Simulation summary

## TiTa2CN2 in P-3m1
DFT-PBEsol results
theoretical band gap E_g: 0.0 eV

## Mg2SeS in P3m1, 4 + 4 superlattice
DFT-HSE06 results
theoretical band gap E_g: 3.7 eV

## chalcopyrite-type GeP2Zn, biaxial ε_∥ = +0.5%, (110) plane
HSEsol+SOC results
theoretical band gap E_g: 1.8 eV
experiment: unstrained GeP2Zn (I-42d): band gap = 2.0 eV (single crystal, absorption edge and electroreflectance)

## MgO2Sr in #129, in the BaMgO2 lattice
DD-RSH-CAM results
theoretical band gap E_g: 5.6 eV

## ordered Sn0.6Si0.3Ge0.1 in #160, pressurized to 4.5 GPa
PBE0 results
theoretical band gap E_g: 0.9 eV

## MgLa4Al in P4/mmm
BEEF-vdW results
theoretical band gap E_g: 0.0 eV

## Al4N3P in #8, shear strain of +0.75% between the [010] and [100] directions
DFT-r2SCAN results
theoretical band gap E_g: 0.8 eV

## Ge3S3Se2Sn3Te in #8
LAK results
theoretical band gap E_g: 0.6 eV

## Al2BInN4 in #111, under uniaxial strain of +3.6% in the [001] direction, other dimensions fixed
DFT-HSE06 results
theoretical band gap E_g: 3.2 eV

## Lu2Zr2Se7 in Fd-3m
revPBE0 results
theoretical band gap E_g: 1.5 eV

## Al9IrMo2 in #149
DFT-PBEsol results
theoretical band gap E_g: 0.0 eV

## Mg2SSe3Zn2 in #156
B1WC results
theoretical band gap E_g: 2.6 eV

## ordered ZnS0.125Se0.875 in #156
CAM-B3LYP results
theoretical band gap E_g: 5.0 eV

## scheelite-type CaMoO4 in #88
GW (G₀W₀@r2SCAN) results
theoretical band gap E_g: 5.5 eV
experiment: band gap = 3.87 eV (powder, optical band gap)

## Ru2V in #71, in the VNi2 lattice
HISS results
theoretical band gap E_g: 0.0 eV

## Ag2LiS4Sb in #82, +0.5% [110] uniaxial strain
DFT-r2SCAN results
theoretical band gap E_g: 1.2 eV

## CdI2-type HfS2, +1.2% [1-100] uniaxial strain
HSE06+D3(BJ) results
theoretical band gap E_g: 1.8 eV
experiment: unstrained HfS2 (P-3m1): band gap = 1.96 eV

## CaCd4O6Sr in #5
DFT-r2SCAN results
theoretical band gap E_g: 1.4 eV

## Bi3Sb2Se in #164
HSEsol results
theoretical band gap E_g: 0.0 eV

## Co2GaLiO4 in #121
LDA+U results
remark: not the ground state
theoretical band gap E_g: 1.2 eV

## ordered Cd0.5Zn0.5S in #160
DD-r2SCANH results
theoretical band gap E_g: 2.9 eV

## ordered Mo0.75W0.25O3 in #1
RS-DDH+SOC results
theoretical band gap E_g: 3.3 eV

## FGeLaN2 in #63, -1.6% [100] uniaxial strain
DFT-HSE06 results
theoretical band gap E_g: 2.6 eV

## ordered In0.75Al0.25As in #115
DFT-HSE06 results
theoretical band gap E_g: 0.9 eV

## Br4NaTl3 in #65
r2SCAN0+SOC results
theoretical band gap E_g: 3.3 eV

## AlCu3 in Cmmm, on the lattice of NiCu3
TM results
theoretical band gap E_g: 0.0 eV

## SnGe3Si6 in I-4m2, -3% uniaxial strain along [110], other dimensions held
GFN1-xTB (tight binding) results
remark: doubtful: the gap is so narrow that the bands may be crossed or inverted
theoretical band gap E_g: 0.0 eV

## AsBaMn in #129
DFT-HSE06 results
remark: doubtful: it relaxed to a cell whose proportions differ from the given one's by over 8%
theoretical band gap E_g: 0.0 eV

## AlAsBi3In3 in #25
N12 results
theoretical band gap E_g: 0.0 eV

## cubic BaMoO3, -1% [111] uniaxial strain
DFT-HSE06 results
theoretical band gap E_g: 0.0 eV

## ordered Mg0.25Cd0.75Te in #156, in the MgZn3Te4 lattice
evGW0@r2SCAN results
theoretical band gap E_g: 2.7 eV

## chalcopyrite CuBSe2 in I-42d, +1% biaxial strain in the (001) plane
HSE12 results
theoretical band gap E_g: 2.6 eV